First-principles data

According to r²SCAN, RuPb2 [I4/mcm] (6 GPa) (remark: without LO-TO splitting) has a maximum zone-center phonon frequency (no LO-TO splitting) of 199 cm-1.
According to GGA-PBEsol, Sr4BiTe2Br [I4/mmm] (remark: without LO-TO splitting) has a maximum zone-center phonon frequency (no LO-TO splitting) of 130 cm-1.
According to MACE-MPA-0 (machine-learned potential), HfPtSn2S8 [C2/m] (remark: without LO-TO splitting) has a maximum zone-center phonon frequency (no LO-TO splitting) of 322 cm-1.
According to GGA-PBEsol, Ru7Pt [Fmm2] (remark: without LO-TO splitting) has a maximum zone-center phonon frequency (no LO-TO splitting) of 258 cm-1.
According to HSE06, Nb5Pd [Cmmm] (biaxially strained by +2% in the (010) plane, cell otherwise fixed) (remark: without LO-TO splitting) has a maximum zone-center phonon frequency (no LO-TO splitting) of 221 cm-1.
According to HSE06, Hf2Ni2Sn [Cmmm] (remark: without LO-TO splitting) has a maximum zone-center phonon frequency (no LO-TO splitting) of 259 cm-1.
At the EAM (force field) level, L21 TaNi2Al ((001) in-plane biaxial strain of +0.5%) (remark: without LO-TO splitting) shows a maximum zone-center phonon frequency (no LO-TO splitting) of 277 cm-1.
At the PET-OMat-S (machine-learned potential) level, Ta2V2WMo [P4mm] (remark: without LO-TO splitting) shows a maximum zone-center phonon frequency (no LO-TO splitting) of 278 cm-1.
At the PET-OMAD-S (machine-learned potential) level, Ga2Al3N3P2 [R3m] (remark: without LO-TO splitting) shows a maximum zone-center phonon frequency (no LO-TO splitting) of 708 cm-1.
According to PET-OMat-S (machine-learned potential), lanthanum tantalate [I4_1/a] ((001) in-plane biaxial strain of +2.4%) (remark: without LO-TO splitting) has a maximum zone-center phonon frequency (no LO-TO splitting) of 786 cm-1. Experiment gives unstrained LaTaO4 (P21/c) a highest zone-centre phonon of 832 cm⁻¹ (polycrystal, 97.5% dense, infrared reflectivity fit).
At the HSE06 level, BaMg2Cu2 [I4/mmm] (remark: without LO-TO splitting) shows a maximum zone-center phonon frequency (no LO-TO splitting) of 222 cm-1.
According to r²SCAN, Cu2InGaS4 [I-4] (uniaxially strained by +1.5% along [110], zero transverse strain) (remark: without LO-TO splitting) has a maximum zone-center phonon frequency (no LO-TO splitting) of 334 cm-1.
At the GGA-PBEsol level, Rb2SeCl4I2 [I4/m] (remark: without LO-TO splitting) shows a maximum zone-center phonon frequency (no LO-TO splitting) of 259 cm-1.
According to rVV10, HfSe2 [P63mc] (remark: without LO-TO splitting) has a maximum zone-center phonon frequency (no LO-TO splitting) of 216 cm-1.
At the PET-OMat-S (machine-learned potential) level, Ru2Pt3 [R-3m] (+2.4% biaxial strain in the (0001) plane, other dimensions held) (remark: without LO-TO splitting) shows a maximum zone-center phonon frequency (no LO-TO splitting) of 230 cm-1.
At the vdW-DF2 level, hafnium molybdate [P-3m1] ((0001) in-plane biaxial strain of -2.4%) (remark: without LO-TO splitting) shows a maximum zone-center phonon frequency (no LO-TO splitting) of 982 cm-1.